With HSE, we obtain for PbSn₂S₂Se(110) surface in #36 (11.3 Å film) (remark: doubtful: the cell's symmetry or starting geometry may have kept it from a lower structure) a calculated band gap of 1.9 eV.

With r²SCAN, we obtain for Ba₂InGa₃O₈ in #166 a calculated band gap of 1.9 eV.

With r²SCAN, we obtain for La2PbGe2 in P4/mbm a calculated band gap of 0.0 eV.

With WC, we obtain for AgGa₂AsSe₂ in #119 a calculated band gap of 0.0 eV.

With HSE03, we obtain for Pb₂GeBr₆ in #162 a calculated band gap of 2.8 eV.

Calculations on MgGa₂GeN₄(100) surface in #121 (9.2 Å film) with r²SCAN yield a calculated band gap of 0.3 eV.

Calculations on a thin (101̄1)-oriented layer of Ti₄Mo₃ (about 11 Å thick ({433} on the underlying cubic axes), with Ta for the outermost Ti) with HSEsol yield a calculated band gap of 0.0 eV.

With MS0, we obtain for BaSiGe in #198 a calculated band gap of 0.4 eV.

With HSE, we obtain for ScIn₂GaN₄ in #8 a calculated band gap of 2.1 eV.

With HSE, we obtain for the (110) surface of RuIrCu in P4/nmm (7.6 Å film) a calculated band gap of 0.0 eV.

Calculations on CaBiO2I in I4mm with HSE yield a calculated band gap of 2.8 eV.

With GGA-PBEsol, we obtain for PdPtGe(112̄0) surface in #156 (8.1 Å film) a calculated band gap of 0.0 eV.

Calculations on Zr₄Ta₂NiGe₂ in #38 with OFR2 yield a calculated band gap of 0.0 eV.

Calculations on the (100) surface of NiSb2O6 in P42/mnm (9.3 Å film) with HISS yield a calculated band gap of 3.5 eV. As measured, NiSb2O6 (tetragonal trirutile, P42/mnm) has a band gap of 3.2 eV (powder, nanostructure, UV-vis absorption).

Calculations on Sc₂ZrCoCu₂Al₃ in #38 with HISS+SOC yield a calculated band gap of 0.0 eV.

With HSE, we obtain for a (001) film of FeRh2Al8 (about 11 Å thick (on the ordered crystal's own axes), with In for the outermost Al) a calculated band gap of 0.0 eV.

Calculations on Ag₄CuAuN₂Te₈ in #81 with DFT-LDA yield a calculated band gap of 0.0 eV.

With HSE06+D3, we obtain for a sheet of ZrSnS4 in C2/c (2 layers) a calculated band gap of 1.8 eV.

Calculations on BeZnSi₂As₄ in #82 with HSE yield a calculated band gap of 1.8 eV.

Calculations on Zr₆C₅(110) surface in #12 (14.2 Å film) with HSE yield a calculated band gap of 0.0 eV.

With r2SCAN+D3(BJ), we obtain for the (001) surface of ScSbO4 in P21/c (10.5 Å film) a calculated band gap of 2.7 eV.

Calculations on Rb₂Se₅(010) surface in #12 (21.2 Å film) with HSE12 yield a calculated band gap of 1.8 eV.

With HSE, we obtain for the (110) surface plane of CdCN₂ (cadmium cyanamide) in #122 (3.4 Å film) a calculated band gap of 3.7 eV.

With r²SCAN, we obtain for Cd₂SnSiAs₄(100) surface in #82 (14.9 Å film) a calculated band gap of 1.0 eV.

With HSE, we obtain for Ti₄N₃(100) surface in #139 (6.3 Å film) a calculated band gap of 0.0 eV.

Calculations on LuCuCoP₂ in #119 with DFT-LDA yield a calculated band gap of 0.0 eV.

Calculations on AuCoO2 in R-3m with LDA+U+SOC yield a calculated band gap of 0.3 eV.

With HSE, we obtain for Zr₆Se₃S in #38 a calculated band gap of 0.0 eV.

With HISS, we obtain for the (11-20) surface of Cs2LiIrBr6 in P-3m1 (14.9 Å film) a calculated band gap of 3.7 eV.

Calculations on CoNi₂Ga₆(101̄0) surface in #164 (13.8 Å film) with HSE yield a calculated band gap of 0.0 eV.

Calculations on W₅RuPt₄(110) surface in #123 (7.7 Å film) with r²SCAN yield a calculated band gap of 0.0 eV.

Calculations on Pd₂NiGe₄(112̄0) surface in #166 (5.8 Å film) with HSE12s yield a calculated band gap of 0.0 eV.